Simulation summary

CuSe3Br (space group Pmna) by PET-MAD, Reuss's bound at 300 K, on a structure that the potential relaxed and DFT didn't → bulk modulus B0 15 GPa
wurtzite BeO by revPBE+D3 → bulk modulus B0 218 GPa [expt.: bulk modulus 224.4 GPa (wurtzite, 298 K, adiabatic, Hill average from single-crystal constants, ultrasonic pulse)]
Rb2CuCl4 (space group Cmce, orthorhombic) by PBEsol, Reuss's bound, as under hydrostatic pressure → bulk modulus B0 15 GPa
C54 TiSi2 (space group Fddd) by DFT (PBE) → bulk modulus B0 142 GPa [expt.: bulk modulus 148.9 GPa (single crystal, Hill average of Nakamura's measured elastic constants)]
trippkeite CuAs2O4 by HSE06+D3, on the crystal relaxed again in that, Reuss's bound, as under hydrostatic pressure (remark: relaxed again to a volume 8% smaller than its ground state's) → bulk modulus B0 37 GPa
huanzalaite (MgWO4) by revPBE → bulk modulus B0 121 GPa [expt.: bulk modulus 160 GPa (wolframite, powder, high-pressure x-ray diffraction)]
rocksalt RbBr by PET-OMat, Reuss's bound at 300 K, on a structure that the potential relaxed and DFT didn't → bulk modulus B0 10 GPa [expt.: bulk modulus 13.2 GPa (ultrasonic)]
perovskite KNiF3 by PBE+U → bulk modulus B0 71 GPa [expt.: bulk modulus 85.07 GPa (perovskite, 298 K, adiabatic, ultrasonic pulse)]
huntite-type GdFe3(BO3)4 by LAK, Reuss's bound, as under hydrostatic pressure → bulk modulus B0 164 GPa
antifluorite Mg2Pb by hybrid DFT (HSE06) → bulk modulus B0 42 GPa [expt.: bulk modulus 38.6 GPa]
body-centered cubic Ba by r2SCAN0 → bulk modulus B0 9 GPa [expt.: bulk modulus 10.3 GPa (bcc, 298 K, annealed)]
cubic KNbO3 by DFT (PBE) → bulk modulus B0 176 GPa [expt.: KNbO3 (perovskite, Amm2): bulk modulus 138 GPa]
α-Ca, geometry optimized with r2SCAN by RPA → bulk modulus B0 19 GPa [expt.: bulk modulus 16.8 GPa (compressibility)]
ReO3-type ScF3 by DFT (PBE) → bulk modulus B0 90 GPa [expt.: bulk modulus 61 GPa (290 K, neutron powder diffraction)]
B2 NiAl by revPBE → bulk modulus B0 153 GPa [expt.: bulk modulus 158 GPa]
zincblende InAs by BLYP → bulk modulus B0 40 GPa [expt.: bulk modulus 57.9 GPa (zincblende)]